formula	symmetry	case	functional	remark	result	lab value
ordered MoS1.5Te0.5	P3m1	Se substitutional on Te, 1/4 substitution	r²SCAN+rVV10	doubtful: it includes the strain energy of another functional's geometry	substitutional energy -1.0 eV	-
Ba2YCu3O8	P4/mmm	S substitutional on O (site 1 of 3), 12.5% S-doped	rev-vdW-DF2	-	electronic DOS in a window of about ±0.4 eV centered on the Fermi energy 0.540 states/eV per atom	-
ordered HfTe1.5Se0.5	P3m1	-	PBE+D3(BJ)	-	electronic DOS in a window of about ±0.4 eV centered on the Fermi energy 0.263 states/eV per atom	-
TiCrC2	R-3m	(11-20) surface, 7.3 Å film	PET-OMat-S (machine-learned potential)	-	surface energy per unit area 2.5 J/m^2	-
arsenopyrite (iron arsenide sulfide)	-	(010) face, d_slab = 14.0 Å	LDA	doubtful	VBM depth below vacuum 4.9 eV	-
B19 MoIr	Pmma	(100) face, d_slab = 13.4 Å	WC	-	E_vac − EF 4.9 eV	-
CaSrF4	R-3m	-	GGA-PBEsol	-	lattice parameter a 3.967 Å; lattice parameter c 19.35 Å	-
rock salt lithium chloride	-	(110) face, d_slab = 5.4 Å	r²SCAN	-	surface energy per unit area 0.4 J/m^2	-
GeC (germanium carbide)	R-3m	(11-20) face, d_slab = 6.5 Å	GGA-PBE	-	mean NN distance 1.722 Å; extent of the slab's atomic coordinates along the surface normal 5.280 Å; shortest interatomic distance 1.323 Å	-
Al2Cu	P2/m	Zn substituting for Al (next to 8 Al and 4 Cu), 1 in 24	PET-MAD-S 1.6 (machine-learned potential)	-	substitutional energy 0.1 eV	-
SnGe2W3O15	Cm	-	SevenNet-l3i5 (machine-learned potential)	-	shear modulus (VRH average) 65.43 GPa; Young's modulus (Voigt–Reuss–Hill average) 171.4 GPa; frequency of the highest optical mode at Γ in the computed cell 971.1 1/cm; ν (Hill average) 0.310; longitudinal wave speed cL in a polycrystal 5.928 km s⁻¹; polycrystalline transverse sound velocity 3.111 km s⁻¹	-
CsRbSnCl6	F-43m	-	GGA-PBEsol	-	volume 30 Å³ per atom	-
InPb	C2/m	-	GGA-PBEsol	-	electronic DOS in a window of about ±0.2 eV centered on the Fermi energy 0.437 states/eV per atom; Fermi-surface average of vF 12.27 10⁵ m/s	-
L12 Pt3Ga	Pm-3m	-	MACE-MPA-0 (machine-learned potential)	-	volume 15 Å³ per atom	Pt3Ga (P4/mbm): volume = 14.76 Å³/atom (diffraction)
2H-zinc monosulfide	-	(10-10) face, d_slab = 13.1 Å	HSE06@PBE	-	VBM depth below vacuum 6.8 eV	ZnS (phase not stated): ionisation energy = 7.6 eV
LuYOsAg	F-43m	(110) surface, 7.2 Å film	GGA-PBEsol	-	electronic DOS in a window of about ±0.2 eV centered on the Fermi energy 0.751 states/eV per atom	-